DFT results

hcp elemental ruthenium, -1% biaxial strain in the (0001) plane by GFN1-xTB (tight binding) -> volume 13.8 Å³/atom; vs measured: unstrained Ru (P63/mmc): volume = 13.55 Å³/atom (diffraction)
CoCuAl3 in #156, -2% biaxial strain in the (11-20) plane by EAM (force field) -> volume 15.6 Å³/atom
TiPtSi in F-43m, +1% uniaxial strain along [001] by CHGNet 0.3.0 (machine-learned potential) -> volume 17.0 Å³/atom
Hf3ZrO8 in #38, +1.5% biaxial strain in the (001) plane by PET-OMat-S+D3(BJ) (machine-learned potential) -> volume 11.4 Å³/atom